Simulation summary

GaAlNP (Pmc21, no. 26) was studied in GGA-PBEsol, where its hole mass (harmonic mean over directions) equals 0.397 m_e, its shear modulus (Hill average) equals 66.82 GPa, its Young's modulus (Hill average) equals 170.3 GPa, its Poisson's ratio (Hill average) equals 0.274, its Vickers hardness (empirical estimate) equals 10.09 GPa and its longitudinal speed of sound in a polycrystal equals 7.398 km/s. Within GGA-PBEsol, a thin (10-10)-oriented layer of MoP (≈8-Å-thick layer) is found to have a work function of 4.8 eV. A neutral chlorine vacancy in a sheet of Cu2WP2Cl2 (supercell of 28 atoms) was studied in GGA-PBE (remark: doubtful), where its ionization potential equals 4.7 eV. Within r²SCAN, HfPtGe2(100) (Pmn21, no. 31) (7.6 Å slab) is found to have a surface energy of 1.5 J/m². A nanosheet of 2H-WSSe (P63mc, no. 186) (1-layer slab) was studied in HSE (remark: doubtful), where its electron affinity equals 3.1 eV. Phosphorus substituting for silicon (site 6 of 7) in Ge5Si7 (P3m1, no. 156) (1 in every 21 substituted) was studied in GGA-PBE (remark: doubtful), where its net spin moment of the cell equals 0.312 μB and its largest spin moment on one atom equals 0.009 μB. 2H-WS2 (P63/mmc) was studied in rev-vdW-DF2, where its volume equals 18 Å³ per atom. As measured, it has a volume of 17.68 Å³/atom (diffraction). Ba2ZrTiO6 (P4mm) was studied in GGA-PBE, where its lattice constant a equals 5.810 Å, its lattice constant c equals 4.249 Å, its density equals 5.902 g/cm³, its mean distance to the nearest neighbour equals 2.159 Å and its mean distance from Ba to its 12 nearest neighbours equals 2.941 Å. The (0001) surface of rhombohedral Sb (R-3m) (7.4 Å film) was studied in GGA-PBEsol, where its density of states within about 0.2 eV of the Fermi level equals 0.122 states/eV per atom. ordered Ge1.5Si1.5N4 (R3, no. 146) was studied in GGA-PBE, where its theoretical widest gap near the Fermi level equals 2.838 eV and its theoretical gap between filled and empty levels equals 2.838 eV. Within AM05, cubic Rb2TeBr6 is found to have a theoretical widest gap near the Fermi level of 1.808 eV and a theoretical gap between filled and empty levels of 1.808 eV. Experimentally, it has an optical gap of 2.07 eV (powder, UV-visible absorption edge). t-LaNbO4(001) (11.5 Å slab) was studied in GGA-PBEsol, where its electron affinity equals 3.0 eV. Within PBE+D3(BJ), a nanosheet of LuNbS6 (Pm, no. 6) (1-layer slab) is found to have a cleavage energy of 0.5 J/m². Within GGA-PBE, ordered Hf0.5Zr0.5O2(001) (P21, no. 4) (5.2 Å slab) (remark: doubtful: it includes the strain energy of another functional's geometry) is found to have a surface energy of 2.5 J/m². NaLiS3 (Cmc21, no. 36) was studied in GGA-PBEsol, where its hole mass (harmonic mean over directions) equals 1.314 m_e. MgZn2S2Se (P3m1, no. 156) was studied in HSE06@PBE, where its theoretical band gap equals 2.6 eV. Within HSE, the (001) surface of cubic RbBH4 (F-43m) (10.4 Å film) is found to have an electron affinity of 0.8 eV. Within GGA-PBEsol, a nanosheet of CoNiO4 (P2/m, no. 10) (1-layer slab) is found to have a net magnetic moment of 0.2 μB per atom. Lead substituting for aluminum (next to 9 Al and 5 Ru) in Ru2Al3 (I4/mmm, no. 139) (1 in every 15 substituted) was studied in GGA-PBEsol, where its substitution energy equals 2.9 eV. Within LDA, a sheet of In2TeSe (C2/m) (2 layers) is found to have an electron affinity of 4.4 eV. B1 ZnO was studied in PBE0@PBE, where its theoretical smallest direct gap equals 4.510 eV. Measurements on ZnO (adamantine, P63mc) find a band gap of 3.3 eV (300 K). Within r²SCAN+D3(BJ), the (100) surface of GaAl2NAs2 (Imm2) (5.7 Å film) is found to have an electron affinity of 4.5 eV. Within WC, gallium substituting for germanium (4-fold site) in SnGe4SiN8 (C2/m, no. 12) (1 in every 8 substituted) (remark: doubtful: it includes the strain energy of another functional's geometry) is found to have a substitution energy of 0.7 eV. Within r²SCAN+rVV10, TaNSe(001) (P21/c, no. 14) (5.6 Å slab) is found to have an electron affinity of 5.3 eV.